Computed values

Crystal & Symmetry & Theory & Remark & Result & measured \\
\hline
MgMn4Rh5 & P4/mmm, no. 123 & r2SCAN & metallic, and in good metals electrons carry most of the heat & B/G 1.99; longitudinal sound velocity vL 5.58 km s⁻¹; transverse sound velocity 3.06 km s⁻¹; mean acoustic wave velocity 3.41 km s⁻¹; TD 421 K; minimum phonon thermal conductivity 1.1 W m⁻¹ K⁻¹ & - \\
VFeZn & P3m1, no. 156 & r2SCAN & - & V 3d orbital occupancy per atom 4.1; centroid of the occupied V 3d PDOS (EF = 0) -1.73 eV; Fe 3d orbital occupancy per atom 6.8; centroid of the occupied Fe 3d PDOS (EF = 0) -2.52 eV; Zn 3d orbital occupancy per atom 9.9; centroid of the occupied Zn 3d PDOS (EF = 0) -7.45 eV & - \\
V3B4 & Immm, no. 71 & r2SCAN & - & imaginary part of the interband dielectric function at 3 eV 16; imaginary part of the interband dielectric function at 5 eV 9.3 & - \\
Er5Bi3 & Pnma, no. 62 & r2SCAN+rVV10 & - & density of states at the Fermi level 0.63 per eV per atom & - \\
ZnFeO3 & P-1, no. 2 & r2SCAN+U & - & K0 168 GPa & - \\
IrF3 & Fd-3m, no. 227 & r2SCAN & - & energy above hull (E_hull) 26 meV per atom; energy of cohesion 3.95 eV/atom; ρ 6.05 g/cc; spin-orbit-corrected formation energy per atom -1.533 eV/atom & Ir2F6 (R-3c): formation enthalpy = -1013 kJ/mol (0 K) \\
Mg3Rh2Ga4 & C2/m, no. 12 & r2SCAN & - & K0 101 GPa & - \\
La4Cu3Ag & Pmm2, no. 25 & r2SCAN & - & bulk modulus of elasticity 48.8 GPa & - \\
Y2Ir3Pd2B4 & Fmmm & r2SCAN & - & CIE 1976 lightness 73; a* 2; b* 10; chroma (C*ab) 10 & - \\
C8H8FNO2 & P2_1/c, no. 14 & r2SCAN & - & r²SCAN energy gap without spin-orbit interaction 4.13 eV & - \\
Sr2CaCu4O8 & Cmmm, no. 65 & r2SCAN & - & imaginary part of the interband dielectric function at 0.5 eV 7.1; imaginary part of the interband dielectric function at 0.75 eV 2.0; imaginary part of the interband dielectric function at 1 eV 4.2; imaginary part of the interband dielectric function at 1.25 eV 6.3; imaginary part of the interband dielectric function at 1.5 eV 6.7; imaginary part of the interband dielectric function at 2 eV 4.8 & - \\
LaAl3Ge3 & R-3, no. 148 & r2SCAN & - & E_form -0.38 eV/atom & - \\
LiTlHfCl6 & P-31c & r2SCAN+rVV10 & - & average atomic basin volume of lithium from Bader analysis 3.6 Å3; average atomic basin volume of thallium from Bader analysis 32.6 Å3; average atomic basin volume of hafnium from Bader analysis 11.5 Å3; average atomic basin volume of chlorine from Bader analysis 32.5 Å3 & - \\
CdBeTe2 & Pmc2_1, no. 26 & HSE06 & - & calculated electronic band gap 2.31 eV & - \\
La5Pd5Cu2 & C2/m & r2SCAN & - & imaginary part of the interband dielectric function at 0.5 eV 87; imaginary part of the interband dielectric function at 0.75 eV 46; imaginary part of the interband dielectric function at 1 eV 29; imaginary part of the interband dielectric function at 1.25 eV 23; imaginary part of the interband dielectric function at 1.5 eV 19; imaginary part of the interband dielectric function at 2 eV 14 & - \\
KYP2O7 & P21/c & r2SCAN & - & O 2p orbital occupancy per atom 5.0; normalized first moment of the occupied O 2p projected density of states about the VBM -2.52 eV & - \\
Zr6FeNi & Amm2, no. 38 & r2SCAN & - & G 32.2 GPa; tensile modulus 87.2 GPa; Poisson's ratio (μ) 0.35; ρ 6.84 g/cc; bulk modulus of elasticity 99.4 GPa; universal anisotropy 0.42 & - \\
Sc3Zr3RuTe2 & P-62m, no. 189 & r2SCAN & - & real dielectric function ε1(633 nm) -2.6; Im(ε) at 633 nm 20 & - \\
Y4GaSnO & Cmcm & r2SCAN & - & ρ × λ (worst axis) 43.2 ×10⁻¹⁶ Ω m²; spin polarization P of the electric current 40 % & - \\
Na4CoAuO5 & Cmcm, no. 63 & HSE06 & - & calculated Eg^dir 3.86 eV; calculated band gap with SOC 3.81 eV & - \\
K4PaPu3O12 & I4/mmm, no. 139 & r2SCAN & - & Pa–O nearest-neighbor distance 2.03 angstrom; Pu–O nearest-neighbor distance 2.05 angstrom; K–O nearest-neighbor distance 3.03 angstrom & - \\
HfZr3Rh2 & P4mm, no. 99 & r2SCAN & - & density of states at the Fermi level 0.70 per eV per atom & - \\
Ba2CuAu3Al4 & P-4m2, no. 115 & r2SCAN & - & Au–Al nearest-neighbor distance 2.59 angstrom; Cu–Al nearest-neighbor distance 2.59 angstrom; Ba–Cu nearest-neighbor distance 3.46 angstrom & - \\
Zr4InN2 & Cmcm, no. 63 & r2SCAN & - & imaginary part of the interband dielectric function at 3 eV 13; imaginary part of the interband dielectric function at 5 eV 7.6 & - \\